First-principles data

Th2S3 [Pnma] | GGA-PBEsol | unit-cell parameter a: 10.787 Å | length of lattice vector b: 3.899 Å | lattice constant c: 10.670 Å; vs expt.: a = 10.99, b = 3.96, c = 10.85 Å (diffraction, on the paper's own axes)